According to r2SCAN+rVV10, C₄H₈Cl₂CoO₂ in C2/c (absolute temperature 300 K) has a lattice contribution to the thermal conductivity of 0.82 W m⁻¹ K⁻¹, a lattice thermal conductivity κ_pure of isotopically pure material of 0.82 W m⁻¹ K⁻¹, a lattice thermal conductivity κL for 100 nm grains of 0.79 W m⁻¹ K⁻¹, a phononic thermal diffusivity of 0.49 mm²/s and an anharmonic phonon linewidth as a percentage of phonon frequency (weighted by heat capacity) of 6.5.

According to r2SCAN+U, CuFe2(AsO4)2(OH)2 in P-1 (at 300 K) has a lattice contribution to the thermal conductivity of 5.3 W m⁻¹ K⁻¹, a lattice thermal conductivity κ_pure of isotopically pure material of 5.3 W m⁻¹ K⁻¹, a phononic thermal diffusivity of 2.1 mm²/s and an anharmonic phonon linewidth as a percentage of phonon frequency (weighted by heat capacity) of 2.1.

According to r2SCAN+U, BaMo₂O₁₆P₄ in P2₁/c (absolute temperature 300 K) has a lattice contribution to the thermal conductivity of 1.3 W m⁻¹ K⁻¹, a lattice thermal conductivity κ_pure of isotopically pure material of 1.3 W m⁻¹ K⁻¹, a lattice thermal conductivity κL for 100 nm grains of 1.2 W m⁻¹ K⁻¹, a phononic thermal diffusivity of 0.66 mm²/s and an anharmonic phonon linewidth as a percentage of phonon frequency (weighted by heat capacity) of 2.3.

At the r2SCAN level, AlTa₃P₆O₂₄ in R3 (absolute temperature 300 K) shows a lattice thermal conductivity κL in the a direction of 1.8 W m⁻¹ K⁻¹, a lattice contribution to the b-axis thermal conductivity of 1.8 W m⁻¹ K⁻¹ and a LTC along the c-axis of 1.3 W m⁻¹ K⁻¹.

At the r2SCAN level, UMgB₂O₇ in Pbcm (absolute temperature 300 K) shows a lattice contribution to the thermal conductivity of 3.5 W m⁻¹ K⁻¹, a lattice thermal conductivity κ_pure of isotopically pure material of 3.6 W m⁻¹ K⁻¹, a lattice thermal conductivity κL for 100 nm grains of 2.7 W m⁻¹ K⁻¹, a phononic thermal diffusivity of 1.7 mm²/s and an anharmonic phonon linewidth as a percentage of phonon frequency (weighted by heat capacity) of 2.0.

According to r2SCAN, Ca3Rh(CN)3 in P63/m (at 300 K) has a lattice contribution to the thermal conductivity of 2.3 W m⁻¹ K⁻¹, a lattice thermal conductivity κ_pure of isotopically pure material of 2.3 W m⁻¹ K⁻¹, a lattice thermal conductivity κL for 100 nm grains of 1.8 W m⁻¹ K⁻¹, a phononic thermal diffusivity of 1.2 mm²/s and an anharmonic phonon linewidth as a percentage of phonon frequency (weighted by heat capacity) of 2.9.

According to r2SCAN, β-SrCN2 in R-3m (at 300 K) has a lattice contribution to the thermal conductivity of 13 W m⁻¹ K⁻¹, a lattice thermal conductivity κ_pure of isotopically pure material of 13 W m⁻¹ K⁻¹, a lattice thermal conductivity κL for 100 nm grains of 8.2 W m⁻¹ K⁻¹, a phononic thermal diffusivity of 7.5 mm²/s and an anharmonic phonon linewidth as a percentage of phonon frequency (weighted by heat capacity) of 1.9.

According to r2SCAN, ThB₂O₅ in C2/c (absolute temperature 300 K) has a lattice contribution to the thermal conductivity of 2.8 W m⁻¹ K⁻¹, a lattice thermal conductivity κ_pure of isotopically pure material of 2.8 W m⁻¹ K⁻¹, a lattice thermal conductivity κL for 100 nm grains of 2.3 W m⁻¹ K⁻¹, a phononic thermal diffusivity of 1.3 mm²/s and an anharmonic phonon linewidth as a percentage of phonon frequency (weighted by heat capacity) of 3.3.

At the r2SCAN+U level, cobalt metaphosphate in C2/c (absolute temperature 300 K) shows a lattice thermal conductivity κL in the a direction of 1.9 W m⁻¹ K⁻¹, a lattice contribution to the b-axis thermal conductivity of 2.5 W m⁻¹ K⁻¹ and a LTC along the c-axis of 2.2 W m⁻¹ K⁻¹.

According to r2SCAN, Li₂B₃O₄F₃ in P2₁2₁2₁ (absolute temperature 300 K) has a lattice thermal conductivity κL in the a direction of 1.1 W m⁻¹ K⁻¹ and a lattice contribution to the b-axis thermal conductivity of 2.1 W m⁻¹ K⁻¹.

According to r2SCAN, calcium gallium germanium garnet in Ia-3d (absolute temperature 300 K) has a lattice contribution to the thermal conductivity of 7.5 W m⁻¹ K⁻¹, a lattice thermal conductivity κ_pure of isotopically pure material of 7.5 W m⁻¹ K⁻¹, a lattice thermal conductivity κL for 100 nm grains of 4.4 W m⁻¹ K⁻¹, a phononic thermal diffusivity of 2.8 mm²/s, a volumetric heat capacity at constant volume of 2.68 MJ/(m³ K) and an anharmonic phonon linewidth as a percentage of phonon frequency (weighted by heat capacity) of 1.4.

According to r2SCAN, alpha-quartz beryllium fluoride in P3₁21 (absolute temperature 300 K) has a lattice thermal conductivity κL in the a direction of 3.0 W m⁻¹ K⁻¹, a lattice contribution to the b-axis thermal conductivity of 3.0 W m⁻¹ K⁻¹ and a LTC along the c-axis of 5.5 W m⁻¹ K⁻¹.

According to r2SCAN, Y(SeO4)F in C2/m (at 300 K) has a lattice thermal conductivity κL in the a direction of 3.3 W m⁻¹ K⁻¹, a lattice contribution to the b-axis thermal conductivity of 2.6 W m⁻¹ K⁻¹ and a LTC along the c-axis of 2.9 W m⁻¹ K⁻¹.

At the r2SCAN level, zirconium selenite in P2₁/c (absolute temperature 300 K) shows a lattice thermal conductivity κL in the a direction of 1.8 W m⁻¹ K⁻¹, a lattice contribution to the b-axis thermal conductivity of 1.4 W m⁻¹ K⁻¹ and a LTC along the c-axis of 1.1 W m⁻¹ K⁻¹.

At the r2SCAN level, Sr2MgWO6 in I4/m (at 300 K) shows a lattice thermal conductivity κL in the a direction of 1.9 W m⁻¹ K⁻¹, a lattice contribution to the b-axis thermal conductivity of 1.9 W m⁻¹ K⁻¹ and a LTC along the c-axis of 2.2 W m⁻¹ K⁻¹.

According to r2SCAN, β-copper pyrovanadate in C2/c (absolute temperature 300 K) has a lattice thermal conductivity κL in the a direction of 2.0 W m⁻¹ K⁻¹, a lattice contribution to the b-axis thermal conductivity of 2.8 W m⁻¹ K⁻¹ and a LTC along the c-axis of 3.4 W m⁻¹ K⁻¹.

At the r2SCAN level, wurtzite indium nitride in P6₃mc (absolute temperature 300 K) shows a lattice contribution to the thermal conductivity of 120 W m⁻¹ K⁻¹, a lattice thermal conductivity κ_pure of isotopically pure material of 120 W m⁻¹ K⁻¹, a lattice thermal conductivity κL for 100 nm grains of 37 W m⁻¹ K⁻¹, a phononic thermal diffusivity of 56 mm²/s, a volumetric heat capacity at constant volume of 2.07 MJ/(m³ K) and an anharmonic phonon linewidth as a percentage of phonon frequency (weighted by heat capacity) of 0.22. When it is measured, the thermal conductivity is 120 W/(m K) (295 K).

According to r2SCAN, potassium lutetium diphosphate in P2₁/c (absolute temperature 300 K) has a lattice thermal conductivity κL in the a direction of 0.81 W m⁻¹ K⁻¹.

According to r2SCAN+rVV10, Mg3Si2O5(OH)4 in P31m (at 300 K) has a lattice contribution to the thermal conductivity of 18 W m⁻¹ K⁻¹, a lattice thermal conductivity κ_pure of isotopically pure material of 18 W m⁻¹ K⁻¹, a lattice thermal conductivity κL for 100 nm grains of 11 W m⁻¹ K⁻¹, a phononic thermal diffusivity of 6.9 mm²/s and an anharmonic phonon linewidth as a percentage of phonon frequency (weighted by heat capacity) of 1.1. When it is measured, the thermal conductivity is 2.33 W/(m K) (lizardite, 298 K).

At the r2SCAN level, In3GaO6 in Ia-3 (at 600 K) shows a lattice contribution to the thermal conductivity of 4.1 W m⁻¹ K⁻¹, a lattice thermal conductivity κ_pure of isotopically pure material of 4.1 W m⁻¹ K⁻¹, a lattice thermal conductivity κL for 100 nm grains of 3.2 W m⁻¹ K⁻¹, a phononic thermal diffusivity of 1.3 mm²/s, a volumetric heat capacity at constant volume of 3.16 MJ/(m³ K) and an anharmonic phonon linewidth as a percentage of phonon frequency (weighted by heat capacity) of 5.2.

At the r2SCAN+U+rVV10 level, NiS₂O₆F₂ in P-3 (absolute temperature 300 K) shows a lattice contribution to the thermal conductivity of 3.2 W m⁻¹ K⁻¹, a lattice thermal conductivity κ_pure of isotopically pure material of 3.2 W m⁻¹ K⁻¹, a lattice thermal conductivity κL for 100 nm grains of 2.5 W m⁻¹ K⁻¹, a phononic thermal diffusivity of 1.5 mm²/s and an anharmonic phonon linewidth as a percentage of phonon frequency (weighted by heat capacity) of 2.1.

According to r2SCAN+U, La2MgMnO6 in R-3 (at 300 K) has a lattice thermal conductivity κL in the a direction of 2.6 W m⁻¹ K⁻¹, a lattice contribution to the b-axis thermal conductivity of 2.6 W m⁻¹ K⁻¹ and a LTC along the c-axis of 3.2 W m⁻¹ K⁻¹.

At the r2SCAN level, TlGe₃TaO₉ in P-6c2 (absolute temperature 300 K) shows a LTC along the c-axis of 1.4 W m⁻¹ K⁻¹.

At the r2SCAN+U level, MoVCrO₇ in P-1 (absolute temperature 600 K) shows a lattice thermal conductivity κL in the a direction of 2.4 W m⁻¹ K⁻¹, a lattice contribution to the b-axis thermal conductivity of 1.6 W m⁻¹ K⁻¹ and a LTC along the c-axis of 1.8 W m⁻¹ K⁻¹.

At the r2SCAN level, Be₃ZnRbF₉ in P-6c2 (absolute temperature 300 K) shows a lattice thermal conductivity κL in the a direction of 1.1 W m⁻¹ K⁻¹, a lattice contribution to the b-axis thermal conductivity of 1.1 W m⁻¹ K⁻¹ and a LTC along the c-axis of 1.8 W m⁻¹ K⁻¹.

According to r2SCAN, pyrope (Al₂Mg₃Si₃O₁₂) (absolute temperature 300 K) has a lattice contribution to the thermal conductivity of 3.3 W m⁻¹ K⁻¹, a lattice thermal conductivity κ_pure of isotopically pure material of 3.3 W m⁻¹ K⁻¹, a lattice thermal conductivity κL for 100 nm grains of 3.0 W m⁻¹ K⁻¹, a phononic thermal diffusivity of 1.1 mm²/s and an anharmonic phonon linewidth as a percentage of phonon frequency (weighted by heat capacity) of 3.8. When it is measured, the thermal conductivity is 3.18 W/(m K) (garnet (pyrope), polycrystal, 298 K).

According to r2SCAN, gallium arsenate in C222₁ (absolute temperature 300 K) has a lattice thermal conductivity κL in the a direction of 5.1 W m⁻¹ K⁻¹, a lattice contribution to the b-axis thermal conductivity of 5.5 W m⁻¹ K⁻¹ and a LTC along the c-axis of 9.3 W m⁻¹ K⁻¹.

At the r2SCAN level, eitelite Na₂MgC₂O₆ (absolute temperature 300 K) shows a lattice thermal conductivity κL in the a direction of 4.0 W m⁻¹ K⁻¹, a lattice contribution to the b-axis thermal conductivity of 4.0 W m⁻¹ K⁻¹ and a LTC along the c-axis of 3.1 W m⁻¹ K⁻¹.

At the r2SCAN level, calcium metavanadate in C2/c (absolute temperature 300 K) shows a lattice contribution to the thermal conductivity of 2.8 W m⁻¹ K⁻¹, a lattice thermal conductivity κ_pure of isotopically pure material of 2.8 W m⁻¹ K⁻¹, a lattice thermal conductivity κL for 100 nm grains of 2.5 W m⁻¹ K⁻¹, a phononic thermal diffusivity of 1.5 mm²/s and an anharmonic phonon linewidth as a percentage of phonon frequency (weighted by heat capacity) of 2.7.

According to r2SCAN, CaMg2(PO4)2 in P-3 (at 600 K) has a lattice contribution to the thermal conductivity of 2.0 W m⁻¹ K⁻¹, a lattice thermal conductivity κ_pure of isotopically pure material of 2.0 W m⁻¹ K⁻¹, a lattice thermal conductivity κL for 100 nm grains of 1.9 W m⁻¹ K⁻¹, a phononic thermal diffusivity of 0.75 mm²/s and an anharmonic phonon linewidth as a percentage of phonon frequency (weighted by heat capacity) of 4.6.

According to r2SCAN, Na₃B₃O₇H₂ in Pnma (absolute temperature 300 K) has a lattice thermal conductivity κL in the a direction of 2.6 W m⁻¹ K⁻¹, a lattice contribution to the b-axis thermal conductivity of 2.4 W m⁻¹ K⁻¹ and a LTC along the c-axis of 1.6 W m⁻¹ K⁻¹.

According to r2SCAN+U, MnSeO₄·H₂O in C2/c (absolute temperature 300 K) has a lattice thermal conductivity κL in the a direction of 2.9 W m⁻¹ K⁻¹, a lattice contribution to the b-axis thermal conductivity of 2.4 W m⁻¹ K⁻¹ and a LTC along the c-axis of 2.6 W m⁻¹ K⁻¹.